DFT-HSE06 run on monoclinic Cu2K2S4Th in C2/m, no. 12 finished: calculated energy gap = 1.96 eV [observed: optical gap = 2.17 eV (at an unstated temperature, by optical spectroscopy)]
HISS run on rhombohedral CSi9 in R3m, no. 160 (remark: doubtful) finished: calculated energy gap = 0.40 eV
DFT-HSE06 run on tetragonal CuTaTi2 in P4/mmm, no. 123 finished: calculated energy gap = 0.00 eV
rVV10 run on monoclinic Ca3Cl3S2SeTl3 in Cm, no. 8, uniaxially strained by +2% along [100], zero transverse strain finished: calculated energy gap = 2.37 eV
DFT-HSE06 run on ScAgTe2 in P-3m1 finished: calculated energy gap = 0.91 eV
GW (G0W0 from PBE) run on tetragonal AsCa4OSb in I4mm, no. 107, (100) biaxial strain, ε = +1.6% finished: calculated energy gap = 2.20 eV
PBEsol+D3(BJ) run on orthorhombic CdSTe3Zn3 in Amm2, no. 38 finished: calculated energy gap = 0.62 eV
PBE0 run on monoclinic Cu2MgO4Si in C2/m, no. 12 finished: calculated energy gap = 3.53 eV